First-principles data

| formula | space group | system | theory | remark | result | experiment |
|---|---|---|---|---|---|---|
| Nb<sub>2</sub>TaCaO<sub>6</sub> | Cm, no. 8 | cell parameters taken from BaTaNb<sub>2</sub>O<sub>6</sub> | MS2 | doubtful | DOS near E<sub>F</sub> (about ±0.2 eV) 0.286 states/eV per atom | - |
| Ge<sub>3</sub>Si<sub>2</sub>C<sub>3</sub> | Pm, no. 6 | - | DFT (r2SCAN) | - | DOS near E<sub>F</sub> (about ±0.2 eV) 0.044 states/eV per atom | - |
| rock-salt nickel oxide | - | - | DFT-LDA | doubtful | DOS near E<sub>F</sub> (about ±0.2 eV) 0.886 states/eV per atom; Fermi-surface average of v<sub>F</sub> 4.279 10⁵ m/s; isotropic shear modulus μ (Hill approximation) 54.76 GPa; Young's modulus (Voigt–Reuss–Hill average) 153.3 GPa; C11 370.8 GPa; C12 198.5 GPa | shear modulus = 84 GPa (298 K, fully dense), Young's modulus = 231.9 GPa (single crystal, 298 K), C11 = 271 GPa (298 K, ultrasonic), C12 = 125 GPa (NaCl-type, 296 K) |
| Bi<sub>2</sub>PbHg | P3m1, no. 156 | - | DFT (r2SCAN) | - | DOS near E<sub>F</sub> (about ±0.2 eV) 0.287 states/eV per atom | - |
| VWSe<sub>4</sub> | P-6m2, no. 187 | -1.5% [1-100] uniaxial strain | PBE+D3(BJ) | - | DOS near E<sub>F</sub> (about ±0.2 eV) 0.263 states/eV per atom; near-E<sub>F</sub> spin polarization -25.19 %; largest local magnetic moment (spin contribution) 0.829 Bohr magnetons; energy relative to the unstrained structure 2.347 meV per atom; uniaxial stress (+ tensile, − compressive) -2.503 GPa | - |
| SmCuGa3 | I-4m2 | - | DFT (r2SCAN) | - | DOS near E<sub>F</sub> (about ±0.2 eV) 0.845 states/eV per atom; near-E<sub>F</sub> spin polarization 63.19 %; largest local magnetic moment (spin contribution) 5.331 Bohr magnetons | - |
| Pt<sub>5</sub>Ba | P6/mmm, no. 191 | - | DFT (r2SCAN) | - | DOS near E<sub>F</sub> (about ±0.2 eV) 0.569 states/eV per atom | - |
| rubidium graphite (RbC<sub>8</sub>) | P6/mmm, no. 191 | biaxial ε<sub>∥</sub> = +1%, (0001) plane | DFT (PBEsol) | - | DOS near E<sub>F</sub> (about ±0.2 eV) 0.235 states/eV per atom; mean in-plane stress σ<sub>∥</sub> (positive = tensile) 6.325 GPa | - |
| Al<sub>6</sub>Cu<sub>2</sub>Rh | C2/m, no. 12 | +2% [100] uniaxial strain | DFT (PBE) | doubtful | DOS near E<sub>F</sub> (about ±0.2 eV) 0.269 states/eV per atom | - |
| InAgNi | P3m1, no. 156 | -2% [1-100] uniaxial strain | DFT (PBEsol) | - | DOS near E<sub>F</sub> (about ±0.2 eV) 0.493 states/eV per atom; energy relative to the unstrained structure 1.452 meV per atom; uniaxial stress (+ tensile, − compressive) -1.286 GPa | - |
| NbPbO<sub>3</sub> | Pm-3m, no. 221 | cell parameters taken from BaNbO<sub>3</sub> | DFT (r2SCAN) | - | DOS near E<sub>F</sub> (about ±0.2 eV) 0.401 states/eV per atom | - |
| BiHgO<sub>2</sub> | P4mm, no. 99 | - | PBE+D3(BJ) | - | DOS near E<sub>F</sub> (about ±0.2 eV) 1.010 states/eV per atom; Fermi-surface average of v<sub>F</sub> 1.577 10⁵ m/s | - |
| NbTa<sub>3</sub>C<sub>4</sub> | Pmmm, no. 47 | - | DFT (PBE) | doubtful | DOS near E<sub>F</sub> (about ±0.2 eV) 0.315 states/eV per atom | - |
| RuAlLa | Imma, no. 74 | biaxial ε<sub>∥</sub> = +1.5%, (001) plane | DFT (PBE) | - | DOS near E<sub>F</sub> (about ±0.2 eV) 0.646 states/eV per atom; energy relative to the unstrained structure 2.877 meV per atom; mean in-plane stress σ<sub>∥</sub> (positive = tensile) 1.657 GPa | - |
| MnCd<sub>4</sub>Se<sub>5</sub> | R3m, no. 160 | at 1 GPa | DFT (PBEsol) | doubtful: the average over energy may be far from the value at the Fermi level itself, and can even change the other way | DOS near E<sub>F</sub> (about ±0.2 eV) 0.010 states/eV per atom | - |
| europium selenide (EuSe) | Fm-3m, no. 225 | cell parameters taken from EuS | DFT (PBE) | doubtful | DOS near E<sub>F</sub> (about ±0.2 eV) 0.190 states/eV per atom; near-E<sub>F</sub> spin polarization 71.96 % | - |
| Sr<sub>2</sub>Ag<sub>2</sub>AsBi | P-6m2, no. 187 | - | DFT (PBEsol) | doubtful | DOS near E<sub>F</sub> (about ±0.2 eV) 0.059 states/eV per atom | - |
| Ta<sub>6</sub>CN<sub>2</sub> | P312, no. 149 | biaxial ε<sub>∥</sub> = -0.8%, (10-10) plane | BLYP | - | DOS near E<sub>F</sub> (about ±0.2 eV) 0.314 states/eV per atom; energy relative to the unstrained structure 2.734 meV per atom; mean in-plane stress σ<sub>∥</sub> (positive = tensile) -4.010 GPa | - |
| WNbSe<sub>4</sub> | P-6m2, no. 187 | - | DFT (r2SCAN) | - | DOS near E<sub>F</sub> (about ±0.2 eV) 0.438 states/eV per atom | - |
| Al<sub>2</sub>HgCSi | P3m1, no. 156 | at 3 GPa | DFT (PBE) | doubtful | DOS near E<sub>F</sub> (about ±0.2 eV) 0.357 states/eV per atom | - |
| SnSiGe<sub>2</sub> | P2, no. 3 | - | DFT (PBE) | - | DOS near E<sub>F</sub> (about ±0.2 eV) 0.435 states/eV per atom; Fermi-surface average of v<sub>F</sub> 10.02 10⁵ m/s | - |
| Co3GeSnS2 | R-3m | -0.5% biaxial strain in the (0001) plane | DFT (PBEsol) | - | DOS near E<sub>F</sub> (about ±0.2 eV) 0.629 states/eV per atom; near-E<sub>F</sub> spin polarization 5.56 %; largest local magnetic moment (spin contribution) 0.107 Bohr magnetons; energy relative to the unstrained structure 0.658 meV per atom; mean in-plane stress σ<sub>∥</sub> (positive = tensile) -1.071 GPa | - |
| In<sub>2</sub>CuAu<sub>6</sub>Pd | P3m1, no. 156 | - | DFT (r2SCAN) | doubtful | DOS near E<sub>F</sub> (about ±0.2 eV) 0.331 states/eV per atom | - |
| TiMo<sub>2</sub>N<sub>3</sub> | P-3m1, no. 164 | at 1.5 GPa | DFT (PBEsol) | - | DOS near E<sub>F</sub> (about ±0.2 eV) 0.494 states/eV per atom | - |